r2SCAN run on ordered Ti5Ta0.5Nb0.5 [C2/m], biaxial ε∥ = +1.2%, (001) plane finished: a-axis length = 8.266 Å, lattice parameter b = 8.287 Å, c lattice constant = 6.474 Å, ρ = 5.947 g cm⁻³, average nearest-neighbor distance = 2.886 Å, shortest bond length from Ta to its first coordination sphere = 2.916 Å
r2SCAN run on La4SiSbTe2 [Imma] finished: a-axis length = 9.126 Å, lattice parameter b = 12.92 Å, c lattice constant = 9.124 Å, ρ = 5.930 g cm⁻³, average nearest-neighbor distance = 3.209 Å
PBEsol run on Cr2Al [P-3m1], FM configuration finished: a-axis length = 4.058 Å, c lattice constant = 2.525 Å, ρ = 6.040 g cm⁻³, average nearest-neighbor distance = 2.450 Å; vs experiment: Cr2Al (I4/mmm): density 5.633 g/cm³ (X-ray)
r2SCAN run on TiMoCN [R3m], external pressure of 3 GPa finished: a-axis length = 3.025 Å, c lattice constant = 15.05 Å, ρ = 7.093 g cm⁻³, average nearest-neighbor distance = 2.117 Å, shortest bond length from C to its first coordination sphere = 2.103 Å, longest C bond length in the first coordination shell = 2.120 Å
HSE06 run on MgSbSe2I [C2/m] finished: a-axis length = 13.51 Å, lattice parameter b = 4.034 Å, c lattice constant = 10.33 Å, ρ = 5.088 g cm⁻³, average nearest-neighbor distance = 2.691 Å, β (conventional cell) = 91.67 °
r2SCAN run on alpha-Ga4GeO8 finished: a-axis length = 12.25 Å, lattice parameter b = 3.012 Å, c lattice constant = 9.419 Å, ρ = 5.602 g cm⁻³, average nearest-neighbor distance = 1.855 Å, β (conventional cell) = 125.1 °; vs experiment: a = 12.169, b = 3.005, c = 9.414 Å (diffraction, on the paper's own axes)
PBEsol run on MgCdY6Al4 [P4/mmm] finished: a-axis length = 3.578 Å, c lattice constant = 22.18 Å, ρ = 4.549 g cm⁻³, average nearest-neighbor distance = 3.108 Å
r2SCAN+D3(BJ) run on C2I4O2Pt2 [C2/c] finished: a-axis length = 10.67 Å, lattice parameter b = 8.966 Å, c lattice constant = 13.02 Å, ρ = 5.481 g cm⁻³, average nearest-neighbor distance = 1.879 Å, β (conventional cell) = 111.9 °
r2SCAN run on NiIr2Se4 [C2/m], uniaxially strained by -1.6% along [001] finished: a-axis length = 12.41 Å, lattice parameter b = 3.755 Å, c lattice constant = 6.337 Å, ρ = 9.895 g cm⁻³, average nearest-neighbor distance = 2.480 Å, shortest bond length from Ir to its first coordination sphere = 2.465 Å
HSE06 run on BeZnSe2 [Cm], uniaxially strained by -0.8% along [010] finished: a-axis length = 12.67 Å, lattice parameter b = 3.784 Å, c lattice constant = 6.696 Å, ρ = 4.870 g cm⁻³, average nearest-neighbor distance = 2.287 Å, shortest bond length from Be to its first coordination sphere = 2.220 Å
r2SCAN+rVV10 run on Hf3SSe2Te3 [P3m1], biaxial ε∥ = -1.6%, (0001) plane finished: a-axis length = 3.769 Å, c lattice constant = 19.59 Å, ρ = 7.634 g cm⁻³, average nearest-neighbor distance = 2.723 Å, shortest bond length from Hf to its first coordination sphere = 2.532 Å, longest Hf bond length in the first coordination shell = 2.850 Å
r2SCAN run on NiMo2Si2 [C2/m] finished: a-axis length = 9.684 Å, lattice parameter b = 3.519 Å, c lattice constant = 8.889 Å, ρ = 7.698 g cm⁻³, average nearest-neighbor distance = 2.309 Å, β (conventional cell) = 119.1 °
r2SCAN run on AlMo5 [Cmmm], biaxial ε∥ = -1.5%, (010) plane finished: a-axis length = 4.361 Å, lattice parameter b = 9.553 Å, c lattice constant = 4.391 Å, ρ = 9.198 g cm⁻³, average nearest-neighbor distance = 2.670 Å, shortest bond length from Mo to its first coordination sphere = 2.627 Å
r2SCAN run on tetragonal TiIr, uniaxially strained by +1.6% along [110] finished: a-axis length = 2.932 Å, c lattice constant = 3.474 Å, ρ = 13.35 g cm⁻³, average nearest-neighbor distance = 2.686 Å, shortest bond length from Ti to its first coordination sphere = 2.686 Å, longest Ti bond length in the first coordination shell = 2.932 Å; vs experiment: unstrained TiIr (tetragonally distorted CsCl type, P4/mmm): a = 2.915, c = 3.468 Å
r2SCAN run on Ga7P2As3Sb2 [Cm], external pressure of 0.5 GPa finished: a-axis length = 28.93 Å, lattice parameter b = 4.049 Å, c lattice constant = 5.712 Å, ρ = 5.155 g cm⁻³, average nearest-neighbor distance = 2.436 Å, shortest bond length from As to its first coordination sphere = 2.446 Å
HSE06+D3 run on LiH3N3C3Se3Cl [R3m], external pressure of 8 GPa finished: a-axis length = 8.508 Å, c lattice constant = 9.506 Å, ρ = 3.013 g cm⁻³, average nearest-neighbor distance = 1.392 Å, shortest bond length from H to its first coordination sphere = 1.019 Å, longest H bond length in the first coordination shell = 1.019 Å
r2SCAN run on ordered Ba0.5Sr0.5CaZnN2 [Amm2] finished: a-axis length = 5.435 Å, lattice parameter b = 5.445 Å, c lattice constant = 12.62 Å, ρ = 4.372 g cm⁻³, average nearest-neighbor distance = 2.076 Å
r2SCAN run on ScGe3 [Cmcm] finished: a-axis length = 3.877 Å, lattice parameter b = 19.92 Å, c lattice constant = 3.828 Å, ρ = 5.905 g cm⁻³, average nearest-neighbor distance = 2.590 Å
r2SCAN run on Y4ScP5 [I4/m] finished: a-axis length = 8.874 Å, c lattice constant = 5.625 Å, ρ = 4.164 g cm⁻³, average nearest-neighbor distance = 2.766 Å
r2SCAN run on Sn4Si7C [Pm], -2% biaxial strain in the (010) plane finished: a-axis length = 6.831 Å, lattice parameter b = 4.037 Å, c lattice constant = 9.507 Å, ρ = 4.330 g cm⁻³, average nearest-neighbor distance = 2.298 Å, shortest bond length from C to its first coordination sphere = 1.891 Å
HSE06 run on gamma-Ni2SiO4 finished: a-axis length = 8.048 Å, ρ = 5.337 g cm⁻³, average nearest-neighbor distance = 1.772 Å, shortest bond length from O to its first coordination sphere = 1.655 Å, longest O bond length in the first coordination shell = 1.655 Å; vs experiment: a = 8.044 Å (spinel, single crystal, single-crystal X-ray diffraction), density 5.351 g/cm³ (spinel, single crystal, 298 K)
r2SCAN run on Zr2O [P-3m1] finished: a-axis length = 3.276 Å, c lattice constant = 5.198 Å, ρ = 6.822 g cm⁻³, average nearest-neighbor distance = 2.321 Å
r2SCAN run on AgInTeS [I2_12_12_1], uniaxially strained by +1% along [100] finished: a-axis length = 6.143 Å, lattice parameter b = 6.298 Å, c lattice constant = 11.99 Å, ρ = 5.476 g cm⁻³, average nearest-neighbor distance = 2.602 Å, shortest bond length from Te to its first coordination sphere = 2.777 Å
r2SCAN run on TiMoTaC3 [P3m1], -1% uniaxial strain along [0001] finished: a-axis length = 3.113 Å, c lattice constant = 7.517 Å, ρ = 9.495 g cm⁻³, average nearest-neighbor distance = 2.183 Å, shortest bond length from Mo to its first coordination sphere = 2.184 Å, longest Mo bond length in the first coordination shell = 2.198 Å
r2SCAN run on PtAuO2 [P2/m], uniaxially strained by -2% along [001] finished: a-axis length = 6.063 Å, lattice parameter b = 3.114 Å, c lattice constant = 6.097 Å, ρ = 12.45 g cm⁻³, average nearest-neighbor distance = 2.089 Å, shortest bond length from Au to its first coordination sphere = 1.993 Å
r2SCAN+D3(BJ) run on C6H4F8N2O6 [P-1] finished: a-axis length = 4.975 Å, lattice parameter b = 6.388 Å, c lattice constant = 8.836 Å, ρ = 2.135 g cm⁻³, average nearest-neighbor distance = 1.260 Å
r2SCAN run on CaPd4O8 [R-3m] finished: a-axis length = 6.189 Å, c lattice constant = 16.62 Å, ρ = 5.366 g cm⁻³, average nearest-neighbor distance = 2.066 Å, shortest bond length from O to its first coordination sphere = 2.021 Å, longest O bond length in the first coordination shell = 2.168 Å
HSE06+D3 run on C20H17ClN2O4 [P1], external pressure of 2 GPa finished: a-axis length = 5.242 Å, lattice parameter b = 8.846 Å, c lattice constant = 9.100 Å, ρ = 1.646 g cm⁻³, average nearest-neighbor distance = 1.157 Å, shortest bond length from H to its first coordination sphere = 1.028 Å; vs experiment: C20H17ClN2O4 (P1): a = 5.711, b = 9.011, c = 9.451 Å (single crystal, 296 K, single-crystal X-ray diffraction, on the paper's own axes)
HSE06 run on MgHg2S3 [Cc], uniaxially strained by -2.4% along [010] finished: a-axis length = 7.221 Å, lattice parameter b = 12.07 Å, c lattice constant = 7.245 Å, ρ = 5.861 g cm⁻³, average nearest-neighbor distance = 2.482 Å, shortest bond length from S to its first coordination sphere = 2.439 Å
r2SCAN run on Sr4Pd2Au [R-3m], R-3m ordered phase, 100% dissimilar pairs finished: a-axis length = 5.302 Å, c lattice constant = 26.09 Å, ρ = 5.963 g cm⁻³, average nearest-neighbor distance = 3.248 Å
PBEsol run on CrCo4Ga3 [P4/mmm], external pressure of 8 GPa finished: a-axis length = 2.808 Å, c lattice constant = 11.15 Å, ρ = 9.383 g cm⁻³, average nearest-neighbor distance = 2.418 Å, shortest bond length from Cr to its first coordination sphere = 2.394 Å, longest Cr bond length in the first coordination shell = 2.394 Å
r2SCAN+D3(BJ) run on HfSe2 [Pnma] finished: a-axis length = 7.110 Å, lattice parameter b = 4.000 Å, c lattice constant = 8.601 Å, ρ = 9.136 g cm⁻³, average nearest-neighbor distance = 2.751 Å, minimum nearest-neighbour distance for Hf = 2.726 Å; vs experiment: HfSe2 (P-3m1): density 7.46 g/cm³